[DFT-LDA] Ni (Im-3m): volume = 10.1 Å³/atom; vs measured: Ni (Fm-3m): volume 10.94 Å³/atom (diffraction)
[MACE-MPA-0 (machine-learned potential)] TiNbO4 (titanium niobium oxide) (I-4m2), +1.5% uniaxial strain parallel to [100]: energy relative to the unstrained cell = 1.018 meV/atom, uniaxial stress, positive in tension = 1.834 GPa
[DFT (PBEsol)] La2PbSnO6 (lanthanum lead tin oxide) (P4/mmm): formation energy = -1.92 eV/atom
[DFT (PBEsol)] AlFe3O6 (R3): density = 5.132 g/cm³, mean distance to the nearest neighbour = 1.890 Å, lattice constant a = 4.905 Å, lattice constant c = 13.54 Å, mean distance from the Al site to its 6 nearest neighbours = 1.915 Å
[DFT (PBEsol)] ordered Mg0.125Cd0.375Zn0.5O (P3m1), -2% equibiaxial strain in (0001): energy relative to the unstrained cell = 5.496 meV/atom, mean in-plane stress, positive in tension = -3.178 GPa
[GFN1-xTB (tight binding)] Si7C3Ge4 (Imm2): computed band gap = 0.00 eV
[DFT (PBEsol)] Sr2TiZrO6 (P4/mmm) (remark: doubtful): mean electron effective mass = 0.66 m_e
[LDA (VWN)] ordered Mg0.5Cd0.5PbO2 (P4mm), under an applied pressure of 6 GPa: computed smallest direct gap = 1.261 eV